Simulation summary

Calculations on MgYPdRh (space group F-43m) with SG4 yield a volume of 17.7 Å³ per atom.

With PET-OMat-S (machine-learned potential), we obtain for MgTl₂SiTe₄ (space group I-42m) (+3% [100] uniaxial strain) a volume of 33.4 Å³ per atom.

Calculations on Ta₂Zr₂GeSi (space group P4mm) with PET-MAD-S 1.6 (machine-learned potential) yield a volume of 17.7 Å³ per atom.

Calculations on full-Heusler MnCo₂Ge (+0.8% [111] uniaxial strain) with DFT (PBEsol) yield a volume of 11.3 Å³ per atom.

With r²SCAN+D3(BJ), we obtain for AuGaSe₂ (space group I-42m) a volume of 25.9 Å³ per atom.

Calculations on Sr4Sc4InGa3 (space group I4mm) with HSE06 hybrid DFT yield a volume of 29.9 Å³ per atom.

With HSEsol, we obtain for TaTi3Si4 (space group Pm) a volume of 14.4 Å³ per atom.

With DFT-LDA, we obtain for B1 AlSb a volume of 22.6 Å³ per atom. Experimentally, AlSb (F-43m) has a volume of 28.86 Å³/atom (diffraction).

Calculations on Sb6S3Se2Te4 (space group Cm) (at 1.5 GPa) with r²SCAN+D3(BJ) yield a volume of 27.8 Å³ per atom.

With GAM, we obtain for CuGa₃As₂Te₂ (space group P-4m2) (biaxial ε_∥ = +1%, (110) plane) a volume of 27.7 Å³ per atom.

With optPBE-vdW, we obtain for MnIr₅ (space group P2/m) a volume of 14.3 Å³ per atom.

Calculations on Hf2Ge (space group I4/mcm) (+0.5% uniaxial strain along [110]) with DFT-LDA yield a volume of 18.4 Å³ per atom.

With DFT-LDA, we obtain for Rh₃Al (space group P6₃/mmc) a volume of 13.3 Å³ per atom.

With rSCAN, we obtain for Ag3TeO4F (space group P-43m) a volume of 15.6 Å³ per atom.

With r²SCAN+rVV10, we obtain for YCrF₆ (space group R-3) (biaxial ε_∥ = -4.5%, (0001) plane) a volume of 15.1 Å³ per atom.

With r²SCAN+SOC, we obtain for LaGeAl₃ (space group I4mm) a volume of 20.7 Å³ per atom.